Simulation summary

GFN1-xTB (tight binding) predicts that Ge<sub>2</sub>Si<sub>3</sub> (R-3m, #166) (remark: without LO-TO splitting) has a top optical phonon of 434 cm⁻¹.
LDA predicts that AlBP<sub>2</sub> (R3m, #160) (remark: without LO-TO splitting) has a top optical phonon of 723 cm⁻¹.
GFN1-xTB (tight binding) predicts that GeSi<sub>3</sub> (C2/m, #12) (under 2 GPa pressure) (remark: without LO-TO splitting) has a top optical phonon of 462 cm⁻¹. Experiment gives Si0.75Ge0.25 (diamond-type random alloy, Fd-3m) a highest zone-centre phonon of 502 cm⁻¹ (film, 300 K, Raman scattering).
PET-MAD-S 1.6 (machine-learned potential) gives zinc-blende mercuric selenide (F-43m, #216) (biaxially strained by -2.4% in the (111) plane) (remark: without LO-TO splitting) a top optical phonon of 126 cm⁻¹. When unstrained HgSe (F-43m) is measured, the highest zone-centre phonon is 132 cm⁻¹ (far-infrared reflectivity).